Simulation summary

Task: estimate the HSE06@PBE result for a 2D sheet of BiSnSbTe4 (uniaxially strained in-plane by +3%, normal to a shortest lattice vector).
Answer: calculated VBM–CBM gap 0.82 eV

As measured, AlGaO3 (alloy, R-3c) has a band gap of 6.45 eV (film, XPS energy-loss onset).
Q: What does GW (G0W0@PBEsol) give for AlGaO3 (R3) ((0001)-plane biaxial strain: +3%)?
A: The calculated VBM–CBM gap is 5.39 eV.

Task: estimate the HSE06@PBE result for PbSi3C4 (Cm).
Answer: calculated VBM–CBM gap 2.42 eV

Q: What does PBEsol+D3(BJ) give for SnSiGe2O8 (P2/m)?
A: The calculated VBM–CBM gap is 1.39 eV.

Experiment gives unstrained HfO2 (monoclinic, P21/c) a band gap of 5.8 eV.
Task: estimate the r2SCAN result for monoclinic hafnium oxide (uniaxially strained by +2.4% along [010]).
Answer: calculated VBM–CBM gap 4.54 eV

Q: What does r2SCAN+rVV10 give for Cr2GeO4F2 (Pnma) (remark: not the ground state)?
A: The calculated VBM–CBM gap is 2.39 eV.

Task: estimate the PBEsol result for Al4SbAs3 (P-43m).
Answer: calculated VBM–CBM gap 0.66 eV

Task: estimate the HSEsol result for AlAuSeTe (P3m1) (at 2 GPa).
Answer: calculated VBM–CBM gap 0.00 eV

In the lab, unstrained HgO (Pnma) shows a band gap of 1.9 eV (powder).
Task: estimate the GW (G0W0@PBE) result for cinnabar-type mercuric oxide ((0001)-plane biaxial strain: -1.5%).
Answer: calculated VBM–CBM gap 2.04 eV

Q: What does PBE0 give for ScNaK2F6 (I4/mmm)?
A: The calculated VBM–CBM gap is 9.63 eV.

Q: What does LDA give for InGaAlP3 (P3m1) (+2.25% biaxial strain in the (11-20) plane, other dimensions held)?
A: The calculated VBM–CBM gap is 0.80 eV.

Task: estimate the HSE03 result for a sheet of PdTa2S5 (on the lattice of PdTa2Se5).
Answer: calculated VBM–CBM gap 0.70 eV

Task: estimate the PBE result for BeAgSb (P63mc).
Answer: calculated VBM–CBM gap 0.00 eV

Task: estimate the LDA result for GeBi2S4 (R-3m).
Answer: calculated VBM–CBM gap 0.00 eV

Experiment gives unstrained Zn3MgTe4 (alloy, F-43m) a band gap of 2.4 eV (UV-vis-NIR transmittance).
Task: estimate the HSE06 result for Zn3MgTe4 (Amm2) ((001)-plane biaxial strain: -0.75%).
Answer: calculated VBM–CBM gap 2.16 eV

In experiments on MgZnO2 (alloy, P63mc), the band gap is 4.5 eV (film).
Task: estimate the LDA result for MgZnO2 (R-3m) (-2.4% biaxial strain in the (0001) plane, other dimensions held).
Answer: calculated VBM–CBM gap 2.91 eV

Task: estimate the MS2 result for Li4Fe4PAs3 (Amm2).
Answer: calculated VBM–CBM gap 0.00 eV

In experiments on In0.5Ga0.5N (alloy, wurtzite, P63mc), the band gap is 1.75 eV (film, 295 K, optical absorption).
Q: What does HSE06@PBE give for GaInN2 (R-3m)?
A: The calculated VBM–CBM gap is 1.54 eV.

In experiments on TiO2 (P42/mnm), the band gap is 3.0 eV (rutile).
Q: What does HSE06 give for rutile titanium dioxide?
A: The calculated VBM–CBM gap is 3.34 eV.

Task: estimate the r2SCAN result for AgCuPdSn (R3m) (at 12 GPa).
Answer: calculated VBM–CBM gap 0.00 eV

In experiments on LaSn3 (Pm-3m), the band gap is 0 eV (a metal, no gap).
Q: What does TPSS give for L12 LaSn3 (Pm-3m)?
A: The calculated VBM–CBM gap is 0.00 eV.

Q: What does PBE give for Si2GeN4 (P1) (uniaxially strained by -0.5% along [010])?
A: The calculated VBM–CBM gap is 3.78 eV.

Task: estimate the LDA (VWN) result for Si2SeCTe5 (P3m1) (at 4 GPa).
Answer: calculated VBM–CBM gap 0.00 eV

Q: What does HSE03 give for In4PAs2Sb (Amm2) (remark: doubtful: the step to a band edge, which was taken from another method's bands, may not hold here)?
A: The calculated VBM–CBM gap is 0.00 eV.